Calculated properties

DFT-HSE06 predicts that Cd3Zn4S5Se2 (R3m, no. 160) (lattice parameters set to Mg3Zn4S5Se2 values) has a calculated direct gap E_g,dir of 1.820 eV.
DFT-r2SCAN gives Cd4Se2STe (P1, no. 1) (P1 ordered phase, 80% dissimilar pairs) a harmonic mean of the directional hole effective masses of 0.294 mₑ and an energy difference ΔE with respect to the Cm ordered configuration of -6.642 meV atom⁻¹.
MS2 predicts that Mg6AgGa2 (P-62m, no. 189) (remark: doubtful: it includes the strain energy of another functional's geometry) has a ΔE_f of -0.14 eV per atom.
DFT-PBEsol predicts that CoAg2Sn4 (C2/m, no. 12) (remark: without LO-TO splitting) has a highest phonon wavenumber at q = 0 (without LO–TO splitting) of 245 1/cm.
DFT-r2SCAN gives Sn2Si4C3Ge3 (Pmm2, no. 25) (+1% biaxial strain parallel to (010)) a maximum distance from Sn to its first-shell neighbors of 2.274 Å and an out-of-plane strain ε_⊥ for the (010) orientation of -0.514 %.
DFT-r2SCAN predicts that IrNiPd4 (Amm2) (+1.5% biaxial strain in the (001) plane, other dimensions held) has a net magnetization of 0.51 μB/atom.
SCAN gives NaAgH2S2 (Pm, no. 6) an electron band mass of 0.30 mₑ.
PET-OMat-S (machine-learned potential) gives NbCu2Al (P63/mmc) a K_0 of 148 GPa.
PET-MAD-S 1.6+D3(BJ) (machine-learned potential) gives C6H22F4N2Sn (P-1, no. 2) (remark: without LO-TO splitting) a highest phonon wavenumber at q = 0 (without LO–TO splitting) of 3168 1/cm.
DFT-PBEsol gives Al6NP4As (P3m1, no. 156) (at p = 8 GPa) a strong-absorption onset (α = 10 μm⁻¹) of 3.321 eV, a reflectance at 589 nm of 28.61 %, a refractive index n (λ = 589 nm) of 3.295, an extinction coefficient κ (λ = 589 nm) of 0.131, a refractive index n (λ = 193 nm) of 1.639 and an extinction coefficient κ (λ = 193 nm) of 2.796.
DFT (LDA) gives AsS2 (R-3m, no. 166) a ΔE_f of -0.15 eV per atom.
DFT-HSE06 predicts that hexagonal diamond Si (P63/mmc, no. 194) (strained +1.5% in shear between [0001] and [1-100]) (remark: doubtful) has an electron band mass of 0.27 mₑ. When unstrained Si (phase not stated) is measured, the electron mass is 0.19 m_e (light electrons (smaller of two masses)).
DFT-r2SCAN predicts that CoAl6Ge2 (P-62m, no. 189) (P-62m ordered phase, 42% dissimilar pairs) (remark: doubtful: a label or description may not fit the structure that was computed) has a relative energy vs. the P-62m ordering with 50% heteroatomic pairs of 162.4 meV atom⁻¹.
DFT-PBEsol gives V5Cr3 (P4/mmm, no. 123) (uniaxial strain ε = +2% along [110]) a calculated band gap of 0.00 eV.
DFT-r2SCAN predicts that TiFe2Al (P4/mmm) (-0.75% biaxial strain in the (100) plane) has a mean density of states in a window of roughly ±0.2 eV centred on E_F of 0.869 states/eV per atom, an avg. Fermi velocity v_F of 2.066 10⁵ m/s, a spin polarization near the Fermi level of -76.40 %, a largest local magnetic moment (spin contribution) of 0.558 Bohr magnetons, an energy relative to the unstrained structure of 1.034 meV atom⁻¹ and an average in-plane stress (tensile positive) of -2.211 GPa.
DFT-r2SCAN gives PbZn3S2Se2 (Cmm2, no. 35) a ΔE_f of -0.72 eV per atom.
DFT-HSE06 predicts that a two-dimensional crystal of Sn2SeTe (in-plane strain: +1.2%, biaxial) has an avg. NN distance r_NN of 2.804 Å, a separation of the outermost nuclei along the surface normal of 9.375 Å, a d_min(Se–first shell) of 2.718 Å and a maximum distance from Se to its first-shell neighbors of 2.851 Å.
r²SCAN+D3(BJ) predicts that Au2N4TeSe (P-1, no. 2) (P-1 ordered phase, 100% dissimilar pairs) has a density ρ of 5.618 g/cm3, an avg. NN distance r_NN of 1.799 Å, an a of 7.292 Å, a cell parameter along the b axis of 7.418 Å and a cell length c of 9.049 Å.
DFT-PBEsol predicts that Ge (Im-3m) has an atomic volume of 18.3 Å³ per atom. When Ge (Fd-3m) is measured, the volume is 22.63 Å³/atom (diffraction).
LAK predicts that Ca2ZrO4 (I4/mmm, no. 139) has a harmonic mean of the directional hole effective masses of 1.438 mₑ.
PBEsol0 predicts that CsNa2Cl3 (P-3m1) (remark: without LO-TO splitting) has a highest phonon wavenumber at q = 0 (without LO–TO splitting) of 217 1/cm.
DFT (LDA) gives AgH2OCl (Pmma, no. 51) a K_0 of 49 GPa.
r²SCAN+rVV10 predicts that BaCaTa2O6 (P4/mmm) (remark: doubtful: it includes the strain energy of another functional's geometry) has a ΔE_f of -3.17 eV per atom.
DFT-r2SCAN predicts that Cs2HfBr5I (I4mm, no. 107) has a harmonic mean of the directional hole effective masses of 0.974 mₑ.